Simulation summary

Compound, Space group, Case, experiment, Functional, Remark, "Theoretical direct gap E_g,dir [eV]"
monoclinic ZrPbO3, P2_1/m, -, -, AM05, -, 2.671
monoclinic Sc5RbTe8, C2/m, -, -, DFT-r2SCAN, -, 0.853
YBr3, P63/m, on the lattice of CeBr3, -, DFT-HSE06, -, 4.418
orthorhombic Sr2GeO4, Fddd, +1.6% [100] uniaxial strain, -, DFT-HSE06, -, 5.297
tetragonal Sn4Ti2SrBaO12, I4mm, under biaxial strain of -2% in the (001) plane, -, evGW0@r2SCAN, -, 3.517
trigonal SbI3, P-31m, -, SbI3 (R-3): band gap 2.3 eV, HSEsol, -, 2.289
Pb2ScBiO6, Fm-3m, -, -, RS-DDH, -, 3.644
CuInSeS, P-4, -, "CuInSeS (alloy, I-42d): band gap 1.2 eV", DFT-HSE06, -, 0.984
triclinic C2Cl16Si6, P-1, 1.5 GPa, -, r2SCAN+D3(BJ), -, 4.987
monoclinic Zn2Cd3Se3TeS, Cm, -, -, BEEF-vdW, -, 0.446
tetragonal Zr2N2O, I4/mmm, under biaxial strain of +1% in the (100) plane, -, DFT-HSE06, -, 3.038
monoclinic Pb2H2Cl4, P2_1/c, -, -, B3PW91, -, 2.363
ZnTl3AsSe4, P1, "+1% biaxial strain in the (001) plane, other dimensions held", -, HSEsol, -, 0.687
orthorhombic Li5PS4Cl2, Amm2, -4.5% [010] uniaxial strain, -, HSE06@PBE, -, 3.702
triclinic InAlFe3Si3, P-1, under biaxial strain of -2% in the (001) plane, -, PBEsol0, doubtful, 1.436
orthorhombic CBrN, Pmmn, -, -, r2SCANh, -, 6.359